Simulation summary

According to DFT-PBE, Fe3Ge in Pm-3m has a magnetic moment per atom of 1.58 μ_B/atom. When it is measured, the saturation moment per atom is 1.65 μB (cubic). At the DFT-PBE level, zincblende indium monophosphide shows a heat of formation of -0.24 eV/atom. In the lab, it shows a formation enthalpy of -88.7 kJ/mol (298 K). According to DFT-PBEsol, InBSb2 in P3m1 (remark: without LO-TO splitting) has a maximum zone-center phonon frequency (no LO-TO splitting) of 512 cm^-1. According to DFT-PBEsol, LuScTa2O8 in P2 has an electron effective mass of 1.61 m0. At the DFT-PBE level, NaCeO2 in I41/amd shows a magnetic moment per atom of 0.25 μ_B/atom. According to DFT-PBE, TiV2NbO8 in #47 (+1.6% strain applied along the [100] axis) has a longest O bond length in the first coordination shell of 1.995 Å and a mean transverse strain ε_trans of -0.514 %. According to DFT-r2SCAN, zinc germanium dinitride in #160 has a V/N of 11.5 Å³ per atom. Experimentally, ZnGeN2 (Pna21) has a volume of 11.40 Å³/atom (diffraction). At the PBE+U level, MgZnCrO4 in #95 shows a maximum spin magnetic moment on a single atom of 2.150 μ_B.